First-principles data

Crystal, Symmetry, System, experimental value, Theory, Remark, Result
TaP, I41md, -3.6% uniaxial strain along [001], -, PET-MAD-S 1.6 (machine-learned potential), -, lowest zone-centre optic mode frequency (negative when imaginary) 136.4 cm^-1
In₃Al₂N₅ (indium aluminum nitride), Imm2, -, -, r2SCAN, -, atomic volume 13.3 Å³/atom
SrAg₂Ga intermetallic, R3̄m, uniaxial [11̄00] strain of -1.6%, -, r2SCAN, without LO-TO splitting, highest optical phonon frequency at Γ 177 cm^-1
Ga₃Al₅N₈ (gallium aluminum nitride), P3m1, -, -, PET-MAD-S 1.6 (machine-learned potential), -, atomic volume 10.8 Å³/atom
Ti6MoWCo4, I4/mmm, -, -, SevenNet-0 (machine-learned potential), -, bulk modulus 172 GPa
CaO (calcia), -, -0.8% biaxial strain parallel to (111), "unstrained CaO (Fm-3m): static permittivity 11.8 (283 K, dielectric measurement at 2 MHz)", r2SCAN, -, static relative permittivity 13.6
SeOF2, Pca21, -, volume 16.44 Å³/atom (diffraction), rVV10, -, atomic volume 15.7 Å³/atom
Si2SSe3, C2, -, -, optB88-vdW, -, computed band gap E_g 2.50 eV
Ti4CoSi, I422, -, -, r2SCAN, -, atomic volume 15.0 Å³/atom
Sc₂HfN₂ (scandium hafnium nitride), Immm, -, -, OFR2, -, formation energy per atom -1.70 eV atom⁻¹
LaPdZnSi₂ (lanthanum palladium zinc silicide), I4̄m2, -, -, PET-OMAD-S (machine-learned potential), -, elastic constant C44 69.96 GPa; Poisson's ratio from the Hill-averaged bulk and shear moduli 0.276; polycrystalline longitudinal sound velocity 5.148 km/s; polycrystalline transverse sound velocity 2.862 km/s; Debye temperature from elastic constants 364.3 K
RhPt₂Zn intermetallic, Cmmm, -3% biaxial strain parallel to (001), -, PBEsol, without LO-TO splitting, highest optical phonon frequency at Γ 256 cm^-1
Ba₂CaSi₆ (barium calcium silicide), R3̄, -, -, PBEsol, -, density of electronic states g(E) within roughly 0.4 eV on either side of the Fermi level 0.278 states/eV per atom; G_VRH 37.74 GPa; modulus of elasticity (Hill average) 93.42 GPa; max. Γ phonon freq. (computed cell) 418.4 cm^-1; mixing energy relative to BaSi₂ and CaSi₂ in the P3̄m1 structure 14.14 meV per atom; Poisson's ratio from the Hill-averaged bulk and shear moduli 0.238
AuZn intermetallic, P6̄m2, -, "AuZn (CsCl type, Pm-3m): band gap 0 eV (a metal, no gap)", HSE06, -, computed band gap E_g 0.00 eV
NaBi₂TaO₆ (sodium bismuth tantalum oxide), R3, +3% biaxial strain parallel to (101̄0), -, HSEsol, -, computed band gap E_g 4.04 eV
HgZn₄Se₂Te₃, R3m, -, -, RS-DDH+SOC, -, computed band gap E_g 0.73 eV
TiZrTa2Ge2, I4mm, -, -, PBEsol, -, formation energy per atom -0.60 eV atom⁻¹
Ga₄N₃Sb, P3m1, -, -, PBEsol, -, lowest zone-centre optic mode frequency (negative when imaginary) 35.56 cm^-1
MgCd2Zn2O5, R3m, -2% biaxial strain in the (10-10) plane, -, HSE06, -, computed band gap E_g 1.77 eV
K₃RbBeP₂ (potassium rubidium beryllium phosphide), R3m, -, -, PBEsol, -, atomic volume 32.2 Å³/atom
ZrTiVN₃ (zirconium titanium vanadium nitride), P312, -, -, HSE06, -, density of electronic states g(E) within roughly 0.4 eV on either side of the Fermi level 0.130 states/eV per atom; spin polarization around the Fermi energy -69.96 %; maximum atom-resolved spin moment 1.883 Bohr magnetons
Cs₂SrHgCl₆ (cesium strontium mercury chloride), Fm3̄m, -, -, r2SCAN, -, computed band gap E_g 3.25 eV
Cr₂Co intermetallic, Fd3̄m, -, -, AM05, -, atomic volume 11.0 Å³/atom
Pb₃SnSe₄ (lead tin selenide), R3̄m, -1% biaxial strain parallel to (0001), -, PBEsol, -, computed band gap E_g 0.00 eV
Na₂O (disodium oxide), P3̄m1, -, -, PBE0, -, computed band gap E_g 2.53 eV
V4Mo, R-3m, at 12 GPa, -, TM, -, atomic volume 13.0 Å³/atom
Mg₆AlSn intermetallic, P4/mmm, -, -, LAK, -, density of electronic states g(E) within roughly 0.2 eV on either side of the Fermi level 0.398 states/eV per atom
Mg₂Cd₃ZnTe₆ (magnesium cadmium zinc telluride), C222, -, -, GLLB-SC, -, CBM effective mass 0.14 m₀
Ga₃BP₃Bi, Amm2, -, -, PET-OMat-S (machine-learned potential), -, bulk modulus 69 GPa
CoPt₂NiSi₂ (cobalt platinum nickel silicide), R3m, +1.5% biaxial strain parallel to (0001), -, PBEsol, without LO-TO splitting, highest optical phonon frequency at Γ 375 cm^-1
Hg₇Sn intermetallic, Fm3̄m, -, -, PBEsol, -, lowest zone-centre optic mode frequency (negative when imaginary) 11.40 cm^-1
kesterite CZTSe, I4̄, uniaxial [001] strain of -2%, unstrained Cu2ZnSnSe4 (I-42m): volume 22.93 Å³/atom (diffraction), r2SCAN, -, atomic volume 23.0 Å³/atom